crystal; symmetry; system; method; result; experiment
TaAgO3; #148; -; PBEsol; cell volume per atom 13 A^3/atom; TaAgO3 (R3c): volume 12.10 Å³/atom (diffraction)
Pt5Cs10C18Cl30; #164; no spin; r2SCAN+rVV10; "mass per unit volume 3.94 g/cm³; energy of cohesion 4.56 eV/atom; DOS at the Fermi level 0.01 per eV per atom"; -
TlSc2O3Cl3; P-3m1; -; r2SCAN+rVV10; "mass per unit volume 4.84 g/cm³; energy relative to the most stable decomposition products 76 meV atom⁻¹; energy of cohesion 5.10 eV/atom"; -
SnFeW; #216; -; r2SCAN+rVV10; magnetization M 0.0 μB per atom; -
Be3Li4Ge2O9; #185; -; r2SCANh; enthalpy of formation -2.4 eV/atom; -
GaCuCe; #62; -; r2SCAN; cell volume per atom 20 A^3/atom; -
Rb2KFeF5; Pmm2; -; r2SCAN+U; magnetization M 0.0 μB per atom; -
Lu2O2Se; P-3m1; -; r2SCAN+rVV10; "mass per unit volume 9.55 g/cm³; energy relative to the most stable decomposition products -84 meV atom⁻¹; energy of cohesion 6.92 eV/atom"; -
W3Ti5B4N4; #38; -; r2SCAN; B0 303 GPa; -
SnHf4I4; #72; -; r2SCAN+rVV10; "mass per unit volume 8.03 g/cm³; energy of cohesion 4.38 eV/atom; DOS at the Fermi level 0.46 per eV per atom"; -
Be4BiNaN4; #97; -; r2SCAN; r2SCAN-calculated ε_inf 9.51; -
YH2Cl; #166; -; r2SCAN+rVV10; enthalpy of formation -1.4 eV/atom; -